thortveitite-type Sc2Ge2O7 [C2/m], -3% biaxial strain in the (100) plane by PBEsol => frequency of the lowest Γ-point optical mode (negative values denote imaginary frequencies) -62.47 cm⁻¹, average ε_∞ 3.922, static refractive index n(0) averaged over directions 1.980 [measured: unstrained Sc2Ge2O7 (C2/m): refractive index = 1.847]
AuBaGe3 [I4mm, #107] by HSE06 => calculated electronic band gap 0.00 eV
CsSiSe3 [P-1, #2] by r2SCAN (remark: without LO-TO splitting) => top zone-centre optical mode 486 cm⁻¹
Nb4V2C3 [P-3m1, #164] by r2SCAN+SOC => formation energy -0.56 eV atom⁻¹
MgHgTe2 [C2/m] by SG4 => frequency of the lowest Γ-point optical mode (negative values denote imaginary frequencies) -25.23 cm⁻¹
BiGaS4 [Cmmm, #65] by HSE06 => frequency of the lowest Γ-point optical mode (negative values denote imaginary frequencies) -100.4 cm⁻¹
V2ZnO6 [C2, #5] by RPA@r2SCAN (remark: doubtful: it includes the strain energy of another functional's geometry) => formation energy -2.17 eV atom⁻¹
CaO [Cmcm, #63] by PBEsol (remark: without LO-TO splitting) => top zone-centre optical mode 484 cm⁻¹ [measured: CaO (Fm-3m): highest zone-centre phonon = 311 cm⁻¹]